Computed values

crystal  symmetry  system  measured  functional  remark  calculated lowest direct band-gap energy E_dir [eV]
Mo₂Se₃Te  P3m1  +1% uniaxial strain along [11-20], other dimensions held  Mo2Se3Te (alloy, P63/mmc): optical gap 1.42 eV (1 layer, photoluminescence peak)  HSE06@PBE  -  1.630
Hf₂TiSe₆  P-3m1  on the lattice of Hf2ZrSe6  -  HSE  -  0.797
alpha-SeBr  -  -  -  DFT-LDA  -  1.251
InAl₂P₂As  P3m1  -  -  GGA-PBEsol  -  1.597
SnGe₂TiO₈  Cmm2  -  -  GGA-PBEsol  -  1.879
Ca₄Te₃Se  Pm-3m  -  -  HSE06@PBE  -  2.469
Zn₂SSe  Cm  -  -  r²SCAN  -  2.256
InTe  P6₃/mmc  -  InTe (P63/mmc): band gap 2.1 eV (film, 1 layer, scanning tunnelling spectroscopy)  DFT-LDA  doubtful: the gap is so narrow that the bands may be crossed or inverted  0.174
CsInCl₂  Cmcm  -  -  GGA-PBEsol  -  1.915
wurtzite AlSb  P6₃mc  +0.75% biaxial strain in the (0001) plane  unstrained AlSb (phase not stated): smallest direct gap 2.3 eV (0 K, at zone centre)  GGA-PBEsol  -  0.844
ScGaN₂  R-3m  +1% biaxial strain in the (0001) plane  -  PW91  -  2.488
ZrSiO₄  P321  on the lattice of GeSiO4  -  GGA-PBEsol  -  4.704
Na₃LiI₄  P-43m  -  -  PBE0@PBE  -  5.504
cubic PbTiO₃  -  started as Pm-3m  -  GW (G0W0 from PBE)  -  3.062
rutile GeO₂  P4₂/mnm  at 4 GPa  GeO2 (rutile, P42/mnm) at ambient pressure: band gap 4.68 eV (10 K, optical absorption)  GW (G0W0 from PBE)  -  4.317
β-BiI  C2/m  +2% uniaxial strain along [100]  BiI (C2/m): band gap 0.12 eV (at 316 K, by angle-resolved photoemission, on a single crystal)  DFT-LDA  -  0.520
Ge₃Si₃N₈  P31c  +1% biaxial strain in the (0001) plane  -  PBE0@PBE  -  5.697
YSc₄AlN₆  Pm  +2.4% shear strain between [001] and [010]  -  HSE  -  1.153
Mg3ZnO4  Pm-3m  +1% uniaxial strain along [110]  -  GLLB-SC  -  4.888
Al₅PAs₂Sb₂  Cm  -  -  PBE+D3(BJ)  -  0.921
ZnHfO₃  Cm  -  -  HSE  -  4.733
Ag3AsS3  R3c  -  smallest direct gap 2.17 eV (optical absorption)  GGA-PBEsol  -  1.406
Al3PAs2  P3m1  -3% uniaxial strain along [11-20]  -  PBEsol+D3  -  1.754
CdZn₂S₂Se  P3m1  -2.4% biaxial strain in the (0001) plane  -  HSE06@PBE  -  1.500
As₂Sb₂SeTe₅  R3m  -  -  optB88-vdW  -  0.201
ZnP4  P41212  -  -  PBE0@PBE  -  1.990
CuBS₂  I-42d  -1.2% biaxial strain in the (001) plane  CuBS2 (I-42d): optical gap 3.61 eV (at an unstated temperature, by diffuse reflectance, on a powder)  GGA-PBEsol  -  1.758
hexagonal CsMgCl3  P63/mmc  +1.5% uniaxial strain along [0001], other dimensions held  unstrained CsMgCl3 (P63/mmc): band gap 8.5 eV  HSE03  -  6.146
Al₂GeSiO₇  Cm  -  -  HSE  -  5.359
4H-ZnS  -  -2.25% biaxial strain in the (0001) plane  unstrained ZnS (4H, P63mc): band gap 3.85 eV  HSE  -  3.215
K₄Na₄SiGe₃As₈  C2  -  -  SCAN  -  0.992
ZrO₂  P4₂/nmc  -1.2% biaxial strain in the (110) plane  ZrO2 (tetragonal, P42/nmc): smallest direct gap 5.87 eV (film, nanostructure, 5 nm layers in Al2O3 nanolaminate, Al2O3 absorption subtracted, optical transmission and reflection)  BLYP  -  4.096